Computed values

Task: estimate the HSE06@PBE result for Li1 Na5 S6 in Amm2 ((010) in-plane biaxial strain of +1.6%).
Answer: computed direct gap E<sub>g</sub>,dir 2.695 eV

Q: What does HSE06 hybrid DFT give for H4 Mg3 Se5 in P-3m1 (P = 2 GPa)?
A: The computed direct gap E<sub>g</sub>,dir is 3.428 eV.

Q: What does HSE06 hybrid DFT give for F1 H3 Hg1 Mg1 in Amm2?
A: The computed direct gap E<sub>g</sub>,dir is 1.717 eV.

Task: estimate the r2SCANh result for rhombohedral BTO (+0.8% [0001] uniaxial strain).
Answer: computed direct gap E<sub>g</sub>,dir 3.942 eV
In the lab, unstrained BaTiO3 (tetragonal, P4mm) shows a smallest direct gap of 3.13 eV (single crystal, 298 K, from k^2 extrapolation, optical absorption edge).

Q: What does GW (G0W0 from LDA) give for zinc-blende silicon carbide ((111) in-plane biaxial strain of +1%)?
A: The computed direct gap E<sub>g</sub>,dir is 5.575 eV.
As measured, unstrained SiC (cubic, F-43m) has a smallest direct gap of 6.0 eV (300 K).

Q: What does GFN1-xTB (tight binding) give for ordered W<sub>0.5</sub>Mo<sub>0.5</sub>S<sub>2</sub> in P-6m2 (P = 4 GPa)?
A: The computed direct gap E<sub>g</sub>,dir is 1.398 eV.
Experiment gives W0.5Mo0.5S2 (alloy, 2H, P63/mmc) at ambient pressure a smallest direct gap of 1.94 eV (80 K, reflectance spectroscopy).

Task: estimate the HSE06@PBE result for Al1 B3 N4 in Pmm2 (P = 4 GPa).
Answer: computed direct gap E<sub>g</sub>,dir 3.906 eV

Q: What does DFT (PBE) give for a 2D sheet of Se1 Te1 W1?
A: The computed direct gap E<sub>g</sub>,dir is 1.348 eV.

Task: estimate the WC result for ordered Sn<sub>0.5</sub>Ge<sub>0.25</sub>Si<sub>0.25</sub>O<sub>2</sub> in Cmm2 ((010) in-plane biaxial strain of -3.6%).
Answer: computed direct gap E<sub>g</sub>,dir 2.152 eV

Task: estimate the DFT (PBE) result for Ba3 O9 Ti2 Zr1 in Cmmm (+3% [100] uniaxial strain).
Answer: computed direct gap E<sub>g</sub>,dir 2.073 eV

Task: estimate the DFT (PBE) result for Ca1 Li1 Sb1 in P4/nmm.
Answer: computed direct gap E<sub>g</sub>,dir 0.801 eV

Task: estimate the rSCAN result for LiNbO3 in C2/m.
Answer: computed direct gap E<sub>g</sub>,dir 4.131 eV
Experimentally, LiNbO3 (R3c) has a smallest direct gap of 4.0 eV (single crystal, 298 K, direct transition).

Task: estimate the HSE06@PBE result for ordered SrHf<sub>0.5</sub>Zr<sub>0.5</sub>O<sub>3</sub> in P4/mmm.
Answer: computed direct gap E<sub>g</sub>,dir 5.690 eV

Q: What does DFT (PBE) give for In2GaAlO6 in Cm?
A: The computed direct gap E<sub>g</sub>,dir is 1.838 eV.

Task: estimate the DFT (PBEsol) result for anatase titania.
Answer: computed direct gap E<sub>g</sub>,dir 2.431 eV
When TiO2 (I41/amd) is measured, the smallest direct gap is 3.5 eV (anatase).

Q: What does AM05 give for Rb<sub>2</sub>NiF<sub>6</sub> (rubidium hexafluoronickelate(IV)) in Fm-3m?
A: The computed direct gap E<sub>g</sub>,dir is 1.814 eV.